Computed values

Formula, Space group, System, experiment, Functional, Remark, Result
C2Ge2Hf3Pb, Cmm2, -, -, PET-MAD-S 1.6 (machine-learned potential), -, E_f 0.07 eV atom⁻¹
ordered Hf0.125Ti0.875N, P2/m, -, -, GGA-PBEsol, -, cell volume per atom 9.6 Å³ per atom
alpha-lithium aluminium oxide, R-3m, +0.5% (11-20) biaxial strain, "unstrained LiAlO2 (P41212): volume = 10.43 Å³/atom (345 K, diffraction)", GGA-PBEsol, -, cell volume per atom 8.2 Å³ per atom
LiAgIn2S4, I-4, -, -, PET-OMat-S (machine-learned potential), -, lowest optical-branch frequency at the BZ center (negative for an imaginary mode) 50.61 cm^-1
EuO6SrTi2, Fm-3m, P = 6 GPa, -, GGA-PBEsol, -, a 7.697 Å; density 6.282 g/cc; mean nearest-neighbour distance 2.084 Å; minimum distance from O to its nearest neighbors 1.924 Å; distance from O to its farthest first-shell neighbor 1.924 Å; volumetric strain -2.925 %
AlCa2O6Ta, P4/mmm, cell parameters taken from Pb2AlTaO6, -, DFT-LDA, without LO-TO splitting, maximum zone-center phonon frequency (no LO-TO splitting) 786 cm^-1
ordered In0.75Al0.25P0.5As0.5, R3m, -, -, GGA-PBE, -, average electron effective mass 0.03 m_e
P2PbSi, R3m, P = 2 GPa, -, PBE0, "doubtful: the step to a band edge, which was taken from another method's bands, may not hold here", calculated lowest direct bandgap 2.120 eV
ordered Cd0.5Zn0.5S, P-4m2, +0.5% (110) biaxial strain, -, GGA-PBE, -, a 3.997 Å; lattice parameter c 5.775 Å; density 4.355 g/cc; mean nearest-neighbour distance 2.425 Å; minimum distance from Zn to its nearest neighbors 2.382 Å; distance from Zn to its farthest first-shell neighbor 2.382 Å
InGaAl2N4, P3m1, +1% uniaxial strain along [0001], -, GGA-PBE, -, calculated energy gap 1.07 eV
rubidium fluorosulfite, P21/m, +1% (001) biaxial strain, -, GGA-PBEsol, -, calculated lowest direct bandgap 4.120 eV
Pb4SeTe3, R-3m, -2.4% biaxial strain in the (0001) plane, -, GGA-PBEsol, doubtful: the gap is so narrow that the bands may be crossed or inverted, calculated lowest direct bandgap 0.427 eV
ClKSe4, F-43m, P = 4.5 GPa, -, GGA-PBE, -, electronic density of states near the Fermi level (within about 0.2 eV) 1.038 states/eV per atom
ordered Si1.5Ge0.5C, P3m1, -, -, PET-MAD-S 1.6 (machine-learned potential), without LO-TO splitting, maximum zone-center phonon frequency (no LO-TO splitting) 801 cm^-1
ordered In0.5Ga0.5P, P3m1, uniaxial strain ∥ [0001]: -1%, -, GGA-PBEsol, -, ΔE vs. the undeformed cell 1.124 meV/atom; stress along the uniaxial loading direction (positive for tension) -1.440 GPa
BaCoCuO5Y, P4mm, -, -, GGA-PBEsol, -, maximum local spin moment 0.172 Bohr magnetons